1. rock-salt SrSe (No. 225), biaxially strained by -3.6% in the (001) plane, cell otherwise fixed: DSH calculated bandgap energy 3.47 eV; vs experiment: unstrained SrSe (NaCl type, Fm-3m): band gap 3.81 eV (single crystal, 2 K, indirect, X conduction band to Gamma valence band)
2. stannite Cu2ZnSnSe4, -1% isotropic strain within the (110) plane: HSE06 calculated bandgap energy 0.61 eV; vs experiment: unstrained Cu2ZnSnSe4 (I-4): band gap 1.0 eV
3. Ca2Rh3 intermetallic (No. 71): r2SCAN+rVV10 calculated bandgap energy 0.00 eV
4. Ag2HgSnS2Se2 (No. 42), -2.4% isotropic strain within the (001) plane: BEEF-vdW calculated bandgap energy 0.00 eV
5. Na2HgSiS3Te (No. 8): PBEsol calculated bandgap energy 0.76 eV
6. LaCuO2 (P63/mmc), -0.5% biaxial strain in the (0001) plane: HSE06 calculated bandgap energy 3.92 eV
7. cesium gold bromide Cs3Au2Br (No. 71), under 1 GPa: r2SCAN calculated bandgap energy 2.83 eV
8. Ga4PAs2Sb (I-4): HSE06 calculated bandgap energy 1.23 eV
9. AlB2P3 (P3m1): HISS calculated bandgap energy 1.16 eV
10. PtRh2 (P-3m1), on the lattice of PtPd2: PBEsol+DMFT calculated bandgap energy 0.00 eV
11. Cd3Mg3S2Se4 (No. 156): B3LYP calculated bandgap energy 2.46 eV
12. In2B3Sb5 (No. 160): r2SCAN calculated bandgap energy 0.00 eV
13. LiO8 (C2), -1.6% biaxial strain in the (001) plane: HSE06 calculated bandgap energy 0.00 eV
14. ordered Ta1.5Nb0.5Au3 (No. 38): HSE06 calculated bandgap energy 0.00 eV
15. NbAu intermetallic (No. 51), using the NbPt cell parameters: HSE06 calculated bandgap energy 0.00 eV
16. Li2HfI6 (P-31m): r2SCAN+rVV10 calculated bandgap energy 2.45 eV